Compound & Symmetry & Functional & Result & experiment \\
\hline
La$_3$MnFeS$_7$ & P6$_3$ & r²SCAN & largest local spin moment inside an integration sphere 4.23 μ_B; average spin splitting within 1 eV below the valence band maximum 0.020 eV; splitting between spin-up and spin-down bands averaged over the bottom 1 eV of empty states 0.004 eV; energy change from the most favourable altermagnetic order to the most favourable competing order 11 meV per magnetic atom & - \\
Mn$_2$AuGa & P4/mmm & r²SCAN & largest local spin moment inside an integration sphere 3.94 μ_B; energy change from the most favourable altermagnetic order to the most favourable competing order -187 meV per magnetic atom & - \\
C$_4$H$_{16}$Ga$_2$MnN$_4$S$_4$ & C2/c & r2SCAN+rVV10 & largest local spin moment inside an integration sphere 4.23 μ_B; energy change from the most favourable altermagnetic order to the most favourable competing order -0.8 meV per magnetic atom & - \\
AlTi4Te8 & F-43m & r2SCAN+rVV10 & largest local spin moment inside an integration sphere 0.77 μ_B; energy change from the most favourable altermagnetic order to the most favourable competing order -46 meV per magnetic atom & - \\
Mn$_3$FeN & Pm$\bar{3}$m & r²SCAN & largest local spin moment inside an integration sphere 3.02 μ_B & - \\
Bi$_2$MgRuO$_6$ & P2$_1$/c & r²SCAN & largest local spin moment inside an integration sphere 1.07 μ_B; energy change from the most favourable altermagnetic order to the most favourable competing order -6.9 meV per magnetic atom & - \\
CaLa2Y2 & R-3m & r²SCAN & largest local spin moment inside an integration sphere 0.06 μ_B & - \\
Fr$_3$CoO$_3$ & P2$_1$/m & r2SCAN+U+rVV10 & largest local spin moment inside an integration sphere 2.65 μ_B & - \\
NbMn2 & Fd-3m & r²SCAN & largest local spin moment inside an integration sphere 2.99 μ_B; energy change from the most favourable altermagnetic order to the most favourable competing order -11 meV per magnetic atom & - \\
Co3RuIr3 & P63/m & r²SCAN & largest local spin moment inside an integration sphere 2.00 μ_B & - \\
Na$_2$PbPuTe$_4$ & P2/m & r2SCAN+rVV10 & largest local spin moment inside an integration sphere 4.64 μ_B & - \\
FeTi(PO$_4$)$_2$ & P1 & r2SCAN+U & largest local spin moment inside an integration sphere 3.54 μ_B & - \\
ScFeGe & Pnma & r²SCAN & largest local spin moment inside an integration sphere 2.74 μ_B; average spin splitting within 1 eV below the valence band maximum 0.058 eV; splitting between spin-up and spin-down bands averaged over the bottom 1 eV of empty states 0.068 eV; maximum current spin polarization 25 %; energy change from the most favourable altermagnetic order to the most favourable competing order 10 meV per magnetic atom & ScFeGe (P-62m): ordered moment 0.53 μB (for Fe, at 4 K, by neutron diffraction, on a single crystal) \\
RbAgPuSe2S & P21/m & r2SCAN+rVV10 & largest local spin moment inside an integration sphere 4.17 μ_B & - \\
ZnOs2O6 & P42/mnm & r²SCAN & largest local spin moment inside an integration sphere 1.02 μ_B; energy change from the most favourable altermagnetic order to the most favourable competing order -27 meV per magnetic atom & - \\
MgVPt2 & P4/mmm & r²SCAN & largest local spin moment inside an integration sphere 1.56 μ_B & - \\
Hf$_2$MoCo & P4/mmm & r²SCAN & largest local spin moment inside an integration sphere 1.28 μ_B & - \\
Tl$_3$BiNp$_2$O$_9$ & P$\bar{3}$m1 & r2SCAN+U & largest local spin moment inside an integration sphere 1.11 μ_B & - \\
V$_2$Sb(PO$_4$)$_3$ & C2/c & r2SCAN+U & largest local spin moment inside an integration sphere 1.51 μ_B; energy change from the most favourable altermagnetic order to the most favourable competing order -0.4 meV per magnetic atom & - \\
wurtz-stannite Ag$_2$MnSnS$_4$ & - & r²SCAN & largest local spin moment inside an integration sphere 4.18 μ_B; energy change from the most favourable altermagnetic order to the most favourable competing order -4.6 meV per magnetic atom & - \\
ZrCoZn$_4$ & Pmma & r²SCAN & largest local spin moment inside an integration sphere 0.80 μ_B & - \\
Nb3I7Cl & P3m1 & r2SCAN+rVV10 & largest local spin moment inside an integration sphere 0.17 μ_B & - \\
Fe$_2$VSe$_4$ & C2/m & r²SCAN & largest local spin moment inside an integration sphere 3.22 μ_B & - \\
CsCeGeTe$_3$ & Cmcm & r2SCAN+rVV10 & largest local spin moment inside an integration sphere 1.06 μ_B; energy change from the most favourable altermagnetic order to the most favourable competing order -0.7 meV per magnetic atom & - \\